ordered ZnS0.4Se0.4Te0.2 [No. 160] / LDA (remark: doubtful: the gap is so narrow that the bands may be inverted) / m_e* 0.11 m_e
ordered ZnAl1.5In0.5O4 [No. 166] / SevenNet-0 (machine-learned potential) / G_H 75.90 GPa / E_VRH 197.9 GPa / highest zone-center phonon frequency of the computed cell 665.6 cm⁻¹ / mixing energy relative to ZnAl2O4 and ZnIn2O4 in the Fd-3m structure 52.16 meV/atom / VRH Poisson's ratio 0.304 / longitudinal sound velocity v_l (polycrystalline) 7.286 km s⁻¹
Nb3Rh [No. 223], -0.5% uniaxial strain along [110] / PBEsol / atomic volume 16.6 Å^3/atom; vs experiment: unstrained Nb3Rh (Pm-3n): volume = 16.73 Å³/atom (diffraction)
FeCo3Pt2 [No. 10] / r2SCAN (remark: doubtful: the cells may differ in a second way, such as a distortion that only some of them made, so their differences needn't come from the stated change; without LO-TO splitting) / top zone-centre optical mode 295 cm⁻¹